Computed values

formula & space group & system & experiment & theory & remark & result \\
\hline
PbPt$_6$Ta & No. 38 & under biaxial strain of -1% in the (100) plane & - & r²SCAN & - & mean density of states in a window of roughly ±0.4 eV centred on E$_F$ 0.491 states/eV per atom; E$_{strained}$ − E$_{unstrained}$ 2.621 meV per atom; average in-plane stress (tensile positive) -2.574 GPa \\
Ba2MnZn2As2O2 & I4/mmm & spins ferromagnetic & - & PBEsol+SOC & - & mean density of states in a window of roughly ±0.4 eV centred on E$_F$ 0.283 states/eV per atom; largest local spin magnetic moment μ$_{spin}$ 4.106 μ_B; largest absolute orbital contribution to an atom's magnetic moment 0.004 μ_B \\
Hf$_4$CO & No. 109 & - & - & HSE & - & mean density of states in a window of roughly ±0.4 eV centred on E$_F$ 0.313 states/eV per atom \\
Al$_4$Ni$_7$Y & No. 6 & - & - & r²SCAN & - & mean density of states in a window of roughly ±0.4 eV centred on E$_F$ 0.463 states/eV per atom \\
W$_4$VGe$_3$ & No. 140 & under biaxial strain of +1.5% in the (001) plane & - & GGA-PBEsol & doubtful: the average over energy may be far from the value at the Fermi level itself, and can even change the other way & mean density of states in a window of roughly ±0.4 eV centred on E$_F$ 0.540 states/eV per atom \\
In$_5$Pt$_2$Hf$_4$ & No. 10 & - & - & GGA-PBEsol & - & mean density of states in a window of roughly ±0.4 eV centred on E$_F$ 0.499 states/eV per atom \\
Ni5In2 & Cccm & -1.5% biaxial strain in the (001) plane & - & HSE & - & mean density of states in a window of roughly ±0.4 eV centred on E$_F$ 0.412 states/eV per atom; E$_{strained}$ − E$_{unstrained}$ 4.772 meV per atom; average in-plane stress (tensile positive) -3.811 GPa \\
U$_3$O$_8$ & No. 65 & input structure: Cmmm, No. 65 & - & PBEsol+SOC & doubtful & mean density of states in a window of roughly ±0.4 eV centred on E$_F$ 0.945 states/eV per atom; largest local spin magnetic moment μ$_{spin}$ 0.404 μ_B; largest absolute orbital contribution to an atom's magnetic moment 0.572 μ_B \\
RuCuAg$_2$Co$_2$ & No. 12 & - & - & DFT-LDA & - & mean density of states in a window of roughly ±0.4 eV centred on E$_F$ 1.029 states/eV per atom; near-E$_F$ spin polarization -33.84 %; largest local spin magnetic moment μ$_{spin}$ 1.726 μ_B \\
V2MoTe6 & P-1 & - & - & r2SCAN+rVV10 & doubtful & mean density of states in a window of roughly ±0.4 eV centred on E$_F$ 0.499 states/eV per atom; near-E$_F$ spin polarization 24.68 %; largest local spin magnetic moment μ$_{spin}$ 1.653 μ_B \\
wolframite-type WFeO$_4$ & - & - & ordered moment = 4.75 μB (for Fe, 30 K, neutron powder diffraction) & GGA-PBEsol & - & mean density of states in a window of roughly ±0.4 eV centred on E$_F$ 0.485 states/eV per atom; near-E$_F$ spin polarization -99.66 %; largest local spin magnetic moment μ$_{spin}$ 3.542 μ_B \\
HgCu$_2$SiSeTe$_3$ & No. 9 & - & - & GGA-PBEsol & - & mean density of states in a window of roughly ±0.4 eV centred on E$_F$ 0.329 states/eV per atom; E$_{rel}$ (reference: Cm ordering, 67% unlike pairs) 84.19 meV per atom \\